DFT results

- rhombohedral Bi2Se3 (space group R-3m, no. 166): PBE, Reuss's bound, as under hydrostatic pressure B_0 3 GPa; vs measured: bulk modulus = 53 GPa (rhombohedral tetradymite, 300 K, high-pressure powder XRD)
- SnHf2C MAX phase: r2SCAN+D4 B_0 150 GPa; vs measured: bulk modulus = 169 GPa (211 MAX phase, hexagonal, powder, 300 K, high-pressure energy-dispersive XRD in DAC)
- monoclinic NiSO4·H2O (space group C2/c, no. 15): rVV10, Reuss's bound, as under hydrostatic pressure B_0 64 GPa; vs measured: bulk modulus = 63.4 GPa (single crystal, single-crystal XRD in a diamond-anvil cell to 2.3 GPa)
- pyrite-type PtSb2: revPBE+D3 B_0 124 GPa
- uvarovite garnet Cr2Ca3Si3O12: r2SCANh B_0 166 GPa; vs measured: bulk modulus = 162 GPa (uvarovite, garnet, single crystal, 298 K, adiabatic)
- chalcopyrite GaCuS2: r2SCAN+rVV10 B_0 89 GPa; vs measured: bulk modulus = 96 GPa
- skutterudite CoSb3: r²SCAN B_0 92 GPa; vs measured: bulk modulus = 82 GPa (skutterudite, 298 K, 95% dense)
- orthorhombic BaV2O6·H2O (space group P212121, no. 19): r2SCANh B_0 34 GPa
- cubic SrCl2: BLYP B_0 31 GPa; vs measured: bulk modulus = 33.5 GPa (fluorite, 300 K, adiabatic, from single-crystal constants, pulse ultrasonic elastic constants)
- antiferroelectric KCN: LAK B_0 20 GPa; vs measured: KCN (cubic, Fm-3m): bulk modulus = 14.3 GPa (single crystal, 298 K, derived from single-crystal elastic constants)
- cubic CaF2 (space group Fm-3m, no. 225): MS2 B_0 86 GPa; vs measured: bulk modulus = 88 GPa (cubic, polycrystal, 293 K)
- cubic Mg2Ge: MS2 B_0 56 GPa; vs measured: bulk modulus = 54.6 GPa (single crystal, from measured single-crystal elastic constants)
- cubic PbCsCl3 (space group Pm-3m, no. 221): revPBE+D3 B_0 22 GPa; vs measured: bulk modulus = 20.5 GPa (cubic perovskite, single crystal, 323 K, adiabatic, Hill average from single-crystal elastic constants, ultrasonic pulse)
- zircon-type VCeO4: r2SCAN0 B_0 125 GPa; vs measured: bulk modulus = 118.9 GPa (zircon, high-pressure powder XRD)
- LiCrGe2O6 (space group P21/c): r2SCAN+D3 B_0 114 GPa
- monoclinic Mg7Si4O16H2 (space group C2, no. 5): r²SCAN B_0 149 GPa; vs measured: Mg1.75SiH0.5O4 (alloy, hydrous wadsleyite, Imma): bulk modulus = 153 GPa (single crystal, isothermal, K' fixed at 4, high-pressure X-ray diffraction)